Pb4Zn2SeTe5 [Pm], -0.8% biaxial strain in the (010) plane by PBE => average volume per atom 34.2 Å^3/atom
orthorhombic GeS [Pnma] by GW (G0W0@PBEsol) => calculated minimum direct band gap 1.510 eV [observed: smallest direct gap 1.6 eV (single crystal, room-temperature absorption)]
GaB$_{4}$P$_{4}$As [R3m, rhombohedral] by PBEsol => formation energy from the elements -0.20 eV atom⁻¹
Ta2NbVO10 [Pm], -2.4% biaxial strain in the (001) plane by r2SCAN => distance from vanadium to the furthest atom in its first coordination sphere 2.071 Å, strain perpendicular to the (001) plane 2.096 %